Calculated properties

| formula | space group | system | lab value | functional | remark | vacuum work function [eV] |
|---|---|---|---|---|---|---|
| (100)-oriented V4WRu surface | Cmmm, No. 65 | 8.4 Å film | - | HSE06 | - | 4.74 |
| (001)-oriented Hf2V2C3 surface | C2/m, No. 12 | 14.9 Å film | - | PBEsol | - | 3.89 |
| (10-11)-oriented Pt2PdIn4 surface | R-3m, No. 166 | 10.8 Å film | - | HSE06 | - | 3.97 |
| (110)-oriented CoPt2Ni surface | Pmm2, No. 25 | 6.5 Å film | - | r2SCAN+rVV10 | - | 5.23 |
| (110)-oriented Mg3Sc4Cu surface | P4/mmm, No. 123 | 6.9 Å film | - | PBEsol | - | 3.50 |
| (100)-oriented PbSnS2 surface | Pmmn, No. 59 | 6.2 Å film | Sn0.5Pb0.5S (alloy, orthorhombic layered (SnS type), Pnma): work function = 4.2 eV (film, (100) face, UPS) | vdW-DF-cx | doubtful | 4.08 |
| (110)-oriented Mg4ZnGa surface | P4/mmm, No. 123 | 6.9 Å film | - | r2SCAN | - | 3.90 |
| Pt4AuSn | P21/m | (001) surface, 6.9 Å film | - | r2SCAN+SOC | - | 5.16 |